DFT results

Formula; Space group; Case; Theory; Remark; Result; observed
CoNiSi4; R-3m; neutral Co-on-Si antisite (next to 4 Ni), 48-atom cell; DFT-PBEsol; -; "density of states N(E) averaged over approximately E_F ± 0.4 eV 0.316 states/eV per atom; near-E_F spin polarization -11.66 %; net magnetic moment of the simulation cell (spin only) 1.648 μ_B; maximum local spin moment 1.163 μ_B"; -
beta-AgMgSb; -; (100) facet, 6.7-Å-thick slab; DFT-PBE; -; electron work function 4.34 eV; -
CaHfO2F2; R3m; (11-20) facet, 5.5-Å-thick slab; HSE06@PBE; -; calculated lowest direct bandgap 6.192 eV; -
Mo2S3Se; P21/m; -; LAK; -; calculated band-gap energy 0.88 eV; Mo2S3Se (alloy, P63/mmc): optical gap = 1.79 eV (1 layer, photoluminescence)
BAlN2; Pmn21; -; HSE06@PBE; -; calculated lowest direct bandgap 5.995 eV; -
BiSb3Se3Te3; Cm; sheet, thickness 1 layer; PBE+D3(BJ); -; energy of cleavage 0.41 J/m^2; -
BaSrCd4P4; C2/m; -; DFT-PBE; doubtful; m_e* 0.11 m0; -
MgZnO2; Cm; (010) surface, 5.0 Å film; DFT-PBE; -; "⟨d_NN⟩ 1.919 Å; film thickness t from the outermost nuclear positions 3.312 Å; minimum atomic pair distance r_min 1.877 Å"; -
PbZnS2; R3m; point defect Br_S (3-fold site), 1/14 substitution; SevenNet-l3i5 (machine-learned potential); doubtful: it includes the strain energy of another functional's geometry; energy of substitution -0.34 eV; -
SnSSe; C2/m; sheet, 2-layer-thick film; rev-vdW-DF2; -; electron affinity 5.50 eV; -
NbSnS4; P2/m; sheet, 4 layers; PBE+D3(BJ); -; calculated band-gap energy 0.00 eV; -
SnO; Pmn21; sheet, 2-layer-thick film; DFT-HSE06; -; calculated band-gap energy 2.91 eV; SnO (P4/nmm): optical gap = 4.2 eV (nanostructure, 1 layer, electron energy-loss onset)
HfTi2N3; P-3m1; -; DFT-PBE; -; "lattice parameter a 3.092 Å; unit-cell parameter c 7.492 Å; calculated density 8.464 g/cm^3; ⟨d_NN⟩ 2.166 Å; minimum atomic pair distance r_min 2.138 Å"; -
CdFeCl4; C2/m; -; rev-vdW-DF2; -; "density of states N(E) averaged over approximately E_F ± 0.2 eV 0.656 states/eV per atom; near-E_F spin polarization -100 %; maximum local spin moment 3.506 μ_B"; -
H2CdO2; P-3m1; sheet, 1 layer; PBEsol+D3(BJ); -; ionisation energy 4.37 eV; -
CdHgMg2Se4; Pmm2; -; DFT-PBE; -; atomic volume 28.5 Å³ per atom; -